Simulation summary

V2CoNi3Sn2 (Pn-3m, no. 224)
functional: MACE-MPA-0 (machine-learned potential)
remark: doubtful: the cell and its end members may not have kept one structure
energy relative to the composition-weighted average of VCo2Sn and VNi2Sn in their Fm-3m forms: 8.056 meV per atom

InGaPAs (R3m, no. 160), point defect Si_{P}, 1/7 substitution
functional: SevenNet-l3i5 (machine-learned potential)
energy of substitution: 1.25 eV

RhPt (R-3m, no. 166), point defect V_{Pt}⁰, Rh-rich environment, 32 atoms per supercell
functional: DFT (r2SCAN)
energy of formation: 1.22 eV

LaRu4P12 (Im-3), neutral Xe interstitial, 34-atom cell, from the pure elements
functional: PET-OMAD-S (machine-learned potential)
energy of formation: 10.38 eV

Cd5S3Se2 (R-3m, no. 166), (11-20)-oriented surface, t_film = 4.0 Å
functional: r2SCAN+D4
remark: doubtful: it includes the strain energy of another functional's geometry
surface energy per unit area: 0.58 J/m2

HAlO2, free-standing 2D crystal
functional: DFT (PBEsol)
unit cell dimension a: 2.881 Å
cell parameter along the b axis: 3.659 Å
thickness between the outermost atoms: 5.256 Å
average distance from O to the nearest atom: 1.414 Å

Sb2Se3, free-standing 2D crystal
functional: optB88-vdW
E_vac − E_CBM: 5.07 eV

Ta2NbC3 (P-3m1), (10-10) surface, 11.0 Å film
functional: DFT (r2SCAN)
DOS within ~0.2 eV of EF: 0.351 states/eV per atom

2H-MoTe2 (P63/mmc, no. 194), free-standing 2D crystal, 2-layer
functional: HSE06@PBE
computed direct band gap: 1.601 eV
observed: bulk MoTe2 (P63/mmc): smallest direct gap = 1.03 eV (room-temperature photoluminescence)

Si2CGe (P63mc, no. 186), point defect V_{Si}⁰ (4-fold site), 32 atoms/cell
functional: DFT (r2SCAN)
DOS within ~0.4 eV of EF: 0.148 states/eV per atom

TiN, (001)-oriented surface, t_film = 4.2 Å
functional: DFT (r2SCAN)
electron work function: 2.52 eV
observed: TiN (Fm-3m): work function = 3.75 eV

Ge3Si5 (Pm), neutral Si interstitial, 32-atom cell
functional: mBJ
computed widest band gap in the vicinity of the Fermi level: 0.579 eV
computed gap between the highest occupied and lowest unoccupied levels: 0.000 eV

2H-MoS2 (P63/mmc, no. 194)
functional: r2SCAN+rVV10
unit cell dimension a: 3.173 Å
lattice parameter c: 12.44 Å
observed: a = 3.16 Å

KTiZrSnO6 (Cm, no. 8)
functional: DFT (LDA)
volume per atom: 19.1 Å3/atom

SnSi2Ge3 (I-4m2, no. 119)
functional: PBE0@PBE
computed electronic band gap: 1.38 eV

alpha-La2S3
functional: MACE-MPA-0 (machine-learned potential)
volume per atom: 25.1 Å3/atom
observed: volume = 25.78 Å³/atom (diffraction)

PtPdGeSi (P21/m)
functional: RPBE
remark: doubtful: it includes the strain energy of another functional's geometry
ΔEf: -0.43 eV atom⁻¹

Cd2Ni5Zn5 (P-3m1, no. 164)
functional: MACE-MPA-0 (machine-learned potential)
volume per atom: 14.6 Å3/atom

Rb5CuSe3 (P31m, no. 157)
functional: PBE+D3(BJ)
computed widest band gap in the vicinity of the Fermi level: 0.468 eV
computed gap between the highest occupied and lowest unoccupied levels: 0.468 eV

MgO, point defect F_{O}, 1/27 substitution
functional: DFT (PBE)
unit cell dimension a: 4.276 Å
average nearest-neighbor distance at the 6-coordinate dopant site: 2.240 Å
ΔV_atom/V_atom: 2.070 %

TlGaTe2 (I4/mcm, no. 140)
functional: DFT (r2SCAN)
computed electronic band gap: 0.87 eV
observed: band gap = 0.84 eV (thermal gap from electrical transport)

Ca2HfGeO6 (Fm-3m, no. 225)
functional: DFT (PBEsol)
remark: doubtful
direction-averaged hole mass mh (harmonic mean): 1.142 m0

zinc-blende CdSe, (110)-oriented surface, t_film = 4.3 Å
functional: PBE+D4
surface energy per unit area: 0.39 J/m2

TaNbS2Te2 (P-6m2), neutral Nb interstitial, 24-atom cell, from the pure elements
functional: DFT (PBE)
remark: doubtful: it includes the strain energy of another functional's geometry
energy of formation: 0.01 eV